Simulation summary

According to LDA, a two-dimensional structure of 2H-WSSe (P6$_{3}$mc, no. 186) (1-layer slab) (remark: doubtful: it includes the strain energy of another functional's geometry) has a formation energy per atom of -0.76 eV/atom.
According to PBE, beta-Ag$_{2}$Se has a formation energy per atom of -0.07 eV/atom. As measured, it has a formation enthalpy of -43 kJ/mol (298 K, thermochemical tables).
At the PET-OMat-S (machine-learned potential) level, RhCo2 (P-3m1) shows a formation energy per atom of 0.07 eV/atom.
At the SevenNet-0 (machine-learned potential) level, Li$_{2}$H$_{4}$O$_{2}$BrCl (P2$_{1}$/m, no. 11) shows a formation energy per atom of -1.37 eV/atom.
According to PBEsol, Ni$_{3}$In$_{2}$Bi$_{2}$ (C2/m, no. 12) has a formation energy per atom of -0.07 eV/atom.
According to PBEsol, LuZrPt$_{2}$Au$_{2}$ (Cm, no. 8) (remark: doubtful: it includes the strain energy of another functional's geometry) has a formation energy per atom of -0.93 eV/atom.
At the revPBE level, TiS2 (I-42d) (remark: doubtful: it includes the strain energy of another functional's geometry) shows a formation energy per atom of -1.01 eV/atom. In the lab, TiS2 (α, P-3m1) shows a formation enthalpy of -97.3 kcal/mol, or -1.41 eV/atom (298 K).
According to r2SCAN, alpha-NaH$_{2}$N (Fddd, no. 70) has a formation energy per atom of -0.41 eV/atom. When NaH2N (Fddd) is measured, the formation enthalpy is -28.4 kcal/mol (298 K).
According to PET-OMAD-S (machine-learned potential), TaW2Mo (Cmm2) has a formation energy per atom of -0.04 eV/atom.
According to r2SCAN, Ga$_{6}$P$_{3}$Sb$_{2}$As (C2, no. 5) has a formation energy per atom of -0.36 eV/atom.
At the r2SCAN level, theta-Al$_{2}$O$_{3}$ (C2/m, no. 12) (remark: doubtful: it includes the strain energy of another functional's geometry) shows a formation energy per atom of -3.35 eV/atom. When Al2O3 (corundum, R-3c) is measured, the formation enthalpy is -1675.7 kJ/mol, or -3.4735 eV/atom (single crystal, 298.15 K, combustion calorimetry).
According to LDA, Y$_{2}$O$_{3}$ (Pbcn, no. 60) (remark: doubtful: it includes the strain energy of another functional's geometry) has a formation energy per atom of -3.93 eV/atom. When Y2O3 (cubic, Ia-3) is measured, the formation enthalpy is -455.4 kcal/mol (298 K).
At the PBEsol level, VW$_{2}$NbO$_{8}$ (Pmmm, no. 47) (remark: doubtful) shows a formation energy per atom of -2.25 eV/atom.
According to PBE+D3, cuprite Cu$_{2}$O (remark: doubtful: it includes the strain energy of another functional's geometry) has a formation energy per atom of -0.28 eV/atom. Experimentally, Cu2O (Pn-3m) has a formation enthalpy of -167.4 kJ/mol, or -0.5783 eV/atom (298 K).
At the PBE+D2 level, CuSnO2 (P4mm) (remark: doubtful: it includes the strain energy of another functional's geometry) shows a formation energy per atom of -0.88 eV/atom.
According to MACE-MPA-0 (machine-learned potential), Cr6Cu2CN (Fm-3m) has a formation energy per atom of -0.03 eV/atom.
According to PBE+D3, CaCdCl$_{4}$ (C2/m, no. 12) has a formation energy per atom of -1.96 eV/atom.
At the PBEsol level, half-Heusler ScNiSb (F-43m) shows a formation energy per atom of -0.95 eV/atom.
According to rev-vdW-DF2, a two-dimensional structure of MnBi$_{2}$P$_{2}$I$_{2}$ (R-3m, no. 166) (1-layer slab) has a formation energy per atom of -0.15 eV/atom.
At the PW91 level, a two-dimensional structure of Mo$_{3}$TeSe$_{5}$ (remark: doubtful: it includes the strain energy of another functional's geometry) shows a formation energy per atom of -0.60 eV/atom.
At the PBE level, Cu$_{2}$CdTiS$_{4}$ (I-42m, no. 121) (remark: doubtful: it includes the strain energy of another functional's geometry) shows a formation energy per atom of -0.69 eV/atom.
At the PBE level, ordered AgCoAl$_{0.5}$Ga$_{0.5}$O$_{3}$ (Pmm2, no. 25) (remark: not the ground state) shows a formation energy per atom of -1.08 eV/atom.
According to PBE, ScIn$_{3}$Si$_{4}$O$_{14}$ (C2, no. 5) (remark: doubtful: it includes the strain energy of another functional's geometry) has a formation energy per atom of -2.47 eV/atom.
At the PBE level, TaW$_{3}$Si$_{8}$ (Cmmm, no. 65) (remark: doubtful: it includes the strain energy of another functional's geometry) shows a formation energy per atom of -0.35 eV/atom.
At the PET-OMat-S (machine-learned potential) level, AlB2-type LuSi$_{2}$ shows a formation energy per atom of -0.43 eV/atom.
According to PBE+D3(BJ), Bi4SeTe5 (Pm) has a formation energy per atom of -0.24 eV/atom.
According to r2SCAN, CaAg$_{3}$ (Pm-3m, no. 221) has a formation energy per atom of -0.11 eV/atom.
At the r2SCAN level, InAl$_{2}$P$_{3}$ (P3m1, no. 156) (remark: doubtful: it includes the strain energy of another functional's geometry) shows a formation energy per atom of 0.15 eV/atom.
According to PET-MAD-S 1.6 (machine-learned potential), CaGa$_{2}$GeTe (P6$_{3}$mc, no. 186) has a formation energy per atom of -0.54 eV/atom.
At the SevenNet-0 (machine-learned potential) level, a sheet of LaTe3 (Cmcm) (1 layer) (remark: doubtful: it includes the strain energy of another functional's geometry) shows a formation energy per atom of -1.11 eV/atom.
According to PBEsol, TaWMo$_{2}$Si$_{8}$ (Pmmm, no. 47) has a formation energy per atom of -0.54 eV/atom.
At the r²SCAN+rVV10 level, Sc6VTe2 (P-62m) (remark: doubtful: it includes the strain energy of another functional's geometry) shows a formation energy per atom of -0.63 eV/atom.